With r²SCAN, we obtain for YPtSiGe (C2/m, #12) a lattice parameter a of 17.12 Å, a cell parameter along the b axis of 4.127 Å, a cell length c of 8.520 Å, a D_calc of 8.490 g/cm^3, a mean NN distance of 2.591 Å and a conventional-cell β of 90.02 degrees.
With PBE+U, we obtain for K3MnSi2O7 (P-1) a lattice parameter a of 5.564 Å, a cell parameter along the b axis of 5.566 Å and a cell length c of 13.66 Å.
With r2SCAN+D3(BJ), we obtain for C7H5Br2NO2 (P-1, #2) (ε_[001] = -1%, uniaxial) a lattice parameter a of 4.330 Å, a cell parameter along the b axis of 8.682 Å, a cell length c of 11.58 Å, a D_calc of 2.398 g/cm^3, a mean NN distance of 1.238 Å and a minimum distance from H to its nearest neighbors of 0.978 Å. Experiment gives C7H5Br2NO2 (P-1) a = 4.259, b = 8.674, c = 12.083 Å (single crystal, 293 K, single-crystal X-ray diffraction, on the paper's own axes).
With HSE, we obtain for Li2CdSTe (P3m1) a lattice parameter a of 4.302 Å, a cell length c of 6.980 Å, a D_calc of 4.244 g/cm^3, a mean NN distance of 2.624 Å, a minimum distance from Cd to its nearest neighbors of 2.518 Å and a maximum distance from Cd to its first-shell neighbors of 2.803 Å.
Calculations on 4H-tin disulfide (external pressure of 6 GPa) with r2SCAN+D3(BJ) yield a lattice parameter a of 3.588 Å, a cell length c of 10.92 Å, a D_calc of 4.987 g/cm^3, a mean NN distance of 2.534 Å, a minimum distance from Sn to its nearest neighbors of 2.533 Å and a maximum distance from Sn to its first-shell neighbors of 2.537 Å. Experimentally, SnS2 (4-layer polytype, P63mc) at ambient pressure has a = 3.647, c = 11.811 Å. Experimentally, SnS2 (P-3m1) at ambient pressure has a density of 4.5 g/cm³ (288 to 298 K).
Calculations on Mg4Pd6SnPb (C2/m, #12) with r²SCAN yield a lattice parameter a of 13.64 Å, a cell parameter along the b axis of 4.548 Å, a cell length c of 7.922 Å, a D_calc of 8.781 g/cm^3, a mean NN distance of 2.731 Å and a conventional-cell β of 125.2 degrees.
Calculations on In2HfSe3 (P21/m, #11) with rev-vdW-DF2 yield a lattice parameter a of 8.146 Å, a cell parameter along the b axis of 3.838 Å, a cell length c of 10.57 Å, a D_calc of 6.545 g/cm^3, a mean NN distance of 2.773 Å and a conventional-cell β of 97.97 degrees.
With r²SCAN, we obtain for IrGe (Pnma) a lattice parameter a of 5.570 Å, a cell parameter along the b axis of 3.594 Å, a cell length c of 6.268 Å, a D_calc of 14.02 g/cm^3, a mean NN distance of 2.484 Å and a minimum distance from Ge to its nearest neighbors of 2.484 Å. Measurements on IrGe (Pnma) find a = 5.6, b = 3.494, c = 6.287 Å (295 K, powder X-ray diffraction, on the paper's own axes).